Calculated properties

- 21R-SiC: non-SCC DFTB (tight binding) average volume per atom 11 Å^3/atom [measured: SiC (P3m1): volume = 10.33 Å³/atom (diffraction)]
- Ru4Ge3Si (R3, no. 146): PET-OMat-S (machine-learned potential) elastic stiffness coefficient c44 62.99 GPa, Hill-averaged Poisson ratio 0.312, isotropic aggregate V_P 5.359 km/s, transverse sound velocity v_t of the polycrystalline aggregate 2.804 km/s, Debye temperature (elastic) 384.7 K
- rutile HfO2 (P42/mnm, no. 136): DFT (PBEsol) average volume per atom 12 Å^3/atom [measured: HfO2 (P21/c): volume = 11.53 Å³/atom (diffraction)]
- rhombohedral CrCl3 (R-3): r²SCAN+rVV10 net spin moment 0.8 μ_B/atom [measured: saturation moment per atom = 0.75 μB (rhombohedral low-temperature phase, in a saturating field, 2 K, magnetization)]
- La2O2Se (P-3m1): DFT (PBEsol) (remark: without LO-TO splitting) ω_max(Γ) 388 cm^-1
- AlBN2 (P3m1), +2.4% uniaxial strain along [0001], other dimensions held: DFT (PBEsol) lowest zone-center optical phonon frequency (negative if imaginary) 301.6 cm^-1, one-third of the trace of the high-frequency dielectric tensor 5.030, direction-averaged n(0) 2.243, birefringence (n_e − n_o) 0.040
- HfZrCN (P4/mmm, no. 123), external pressure of 4.5 GPa: DFT (PBEsol) calculated band gap E_g 0.0 eV
- zinc-blende AlAs (F-43m), +3% shear strain between [001] and [110]: PET-OMat-S (machine-learned potential) strain energy E_s 3.329 meV per atom, shear stress 1.528 GPa
- purple plague (AuAl2) (Fm-3m): DFT (PBEsol) average volume per atom 18 Å^3/atom [measured: volume = 18.00 Å³/atom (diffraction)]
- Pb2TeS (Ima2, no. 46), lattice fixed to that of In2TeS: DFT (PBE) (remark: doubtful) mean density of states in a window of roughly ±0.2 eV centred on E_F 0.154 states/eV per atom
- In3AlP4 (Amm2, no. 38), +1% [010] uniaxial strain: DFT (PBE) average volume per atom 25 Å^3/atom
- InSe, nanosheet: DFT-LDA electron affinity (EA) 4.0 eV
- BePbSSe (P3m1, no. 156): PET-OMAD-S (machine-learned potential) formation energy -0.5 eV atom⁻¹
- RuWO5 (Amm2, no. 38), +2.25% biaxial strain parallel to (010): DFT (PBEsol) mean density of states in a window of roughly ±0.2 eV centred on E_F 0.304 states/eV per atom, strain energy E_s 19.74 meV per atom, average in-plane stress (σ_xx + σ_yy)/2 (tensile > 0) 10.82 GPa
- Ge2ScGaTe5 (P3m1, no. 156): DFT-LDA mean density of states in a window of roughly ±0.2 eV centred on E_F 0.409 states/eV per atom
- Si2CGe (P-4m2, no. 115): PBEsol+SOC (remark: doubtful: it includes the strain energy of another functional's geometry) formation energy 0.3 eV atom⁻¹
- PbSiGe2 (P-4m2, no. 115), +0.5% biaxial strain parallel to (001): rev-vdW-DF2 mean density of states in a window of roughly ±0.2 eV centred on E_F 0.117 states/eV per atom, strain energy E_s 0.335 meV per atom, average in-plane stress (σ_xx + σ_yy)/2 (tensile > 0) 0.400 GPa
- InB3N4 (C2/m): DFT-LDA calculated band gap E_g 0.2 eV
- K3ClI2 (P-3m1, no. 164), -2.4% biaxial strain parallel to (11-20): r2SCAN meta-GGA strain perpendicular to the (11-20) plane 2.011 %
- ScBi2GaO6 (R3, no. 146), -1% [0001] uniaxial strain: DFT (PBEsol) average volume per atom 13 Å^3/atom
- HgZnSeTe (P3m1, no. 156): PET-OMAD-S+D3(BJ) (machine-learned potential) (remark: without LO-TO splitting) ω_max(Γ) 186 cm^-1
- dhcp Al: DFT (PBE) (remark: doubtful) Fermi velocity averaged over the Fermi surface 13.03 10⁵ m/s
- Al4PN3 (P-43m, no. 215): r2SCAN meta-GGA (remark: doubtful: the gap is so narrow that the bands may be crossed or inverted) calculated band gap E_g 0.1 eV
- La2BiAlO6 (P4/mmm, no. 123): r2SCAN meta-GGA theoretical density 7.178 g cm⁻³, nearest-neighbor distance averaged over all atoms 2.122 Å, unit-cell parameter a 4.179 Å, lattice constant c 8.078 Å, ⟨d⟩ from the Bi site to its 6 NNs 2.151 Å